Simulation summary

formula	space group	system	experiment	method	remark	result
SrLaScHfO6	No. 7	(010) slab	-	DFT-r2SCAN	-	ionization energy 6.12 eV
Zr32O9N27	No. 157	-	-	DFT-r2SCAN	-	mean atomic volume 12.6 A^3/atom
LiBiS2	No. 141	-	-	r2SCAN+rVV10	-	mean atomic volume 21.3 A^3/atom
ScTi2N3	I4/mmm	(110) surface	-	DFT-r2SCAN	-	surface energy γ 1.38 J m-2
NbV3O10	Pmn21	-	-	DFT-HSE06	-	computed direct band gap 3.35 eV
In2Se	No. 194	-	-	DFT-r2SCAN	-	formation energy -0.37 eV/atom
w-BN	No. 186	-	density = 3.47 g/cm³ (wurtzite, calculated from X-ray data); BN (phase not stated): cohesive energy = 6.68 eV per atom (heats of formation)	DFT-r2SCAN	-	calculated density 3.49 g/cm³; cohesive energy 6.79 eV/atom
NaSiSe2	No. 2	(10-1) slab	-	r2SCAN+rVV10	-	surface energy γ 0.39 J m-2
Sc3Ir	Cmcm	-	-	DFT-r2SCAN	-	formation energy -0.63 eV/atom
NaLiAl2Te4	I-4	against: water	-	G₀W₀@r2SCAN	-	computed fundamental band gap from G₀W₀ 3.87 eV
CsRbSi2	C2/c	(100) surface	-	band alignment in G0W0 (on r2SCAN's bands)	-	G0W0 ionization potential 2.99 eV; G0W0 electron affinity of the most stable surface 0.60 eV
hexagonal Mg3BN3	-	-	volume = 12.46 Å³/atom (diffraction)	DFT-r2SCAN	-	mean atomic volume 12.4 A^3/atom
ZnBeS2	No. 26	-	-	HSE06 with spin-orbit coupling where it matters, at 300 K	-	HSE06 hole DOS mass 0.91 m0
pyrochlore Y2Zr2O7	-	(211) slab, against: GaAs	-	DFT-r2SCAN	a learned potential puts a cut that couldn't be used 0.30 J/m² lower	ionisation potential from a semi-local functional 5.14 eV; depth of the conduction band minimum below the vacuum level in semilocal DFT 1.73 eV
Ba4Ca8H21F3	No. 150	-	-	DFT-r2SCAN	-	mean atomic volume 14.4 A^3/atom
Ta6CN2	P-31m	(10-11) surface	-	DFT-r2SCAN	-	surface energy γ 3.01 J m-2
YCu2ScTe4	P2/m	-	-	HSEsol	-	computed direct band gap 1.17 eV; calculated density 6.03 g/cm³; energy above the convex hull of competing phases 21 meV per atom
Sr7GeN6	No. 60	-	-	DFT-r2SCAN	-	computed band gap E_g 1.63 eV
Cd6SnSe4S4	P-42m	-	-	r2SCAN+rVV10	-	formation energy -0.69 eV/atom
K8Na7RuC16	No. 6	-	-	r2SCAN0	-	total magnetic moment per atom 0.00 μ_B/atom
MoFe3B4	No. 6	-	-	a learned potential, on slabs that it relaxed and DFT didn't	-	Wulff-averaged surface energy from slabs optimized by a machine learning interatomic potential without DFT relaxation 2.95 J m-2; fractional contribution of the dominant facet family to the Wulff surface area, using MLFF-relaxed rather than DFT-relaxed slabs 24 %; equilibrium morphology flatness from MLFF-optimised slabs without DFT re-optimisation 1.11; Wulff shape elongation (MLIP-relaxed slabs, no DFT relaxation) 1.02; Wulff shape sphericity (MLIP-relaxed slabs, no DFT relaxation) 0.95
La23Pt7Cd4	No. 186	-	-	DFT-r2SCAN	-	formation energy -0.68 eV/atom
AgCdAlTe3	No. 8	-	-	r2SCAN+rVV10	-	elastic shear modulus 15 GPa; Young's modulus (Y) 40 GPa
Ru2ZrAl	Fm-3m	(331) surface	-	DFT-r2SCAN	-	surface energy γ 2.44 J m-2
Zn5Se4S	No. 160	-	-	DFT-r2SCAN	-	calculated density 5.07 g/cm³; energy above the convex hull of competing phases 8 meV per atom; cohesive energy 2.91 eV/atom
Mg3Ni5Pt	No. 182	-	-	DFT-r2SCAN	-	computed band gap E_g 0.00 eV
Ge3Nb8SiTe16	No. 2	(100) slab	-	r2SCAN+rVV10	-	ionization energy 4.59 eV
Li2Mg5Ga4Te12	No. 7	-	-	DFT-r2SCAN	-	mean atomic volume 32.2 A^3/atom
HoScRe3Os	No. 186	(10-12) slab	-	DFT-r2SCAN	-	surface energy γ 2.55 J m-2
SrCaSn2O6	No. 26	-	-	DFT-HSE06	-	computed direct band gap 4.00 eV
SrAcAlTiO6	No. 129	(111) slab	-	DFT-r2SCAN	-	surface energy γ 1.40 J m-2
Y2AlVO6	No. 14	-	-	DFT-HSE06	-	computed direct band gap 2.97 eV; computed band gap with SOC 2.87 eV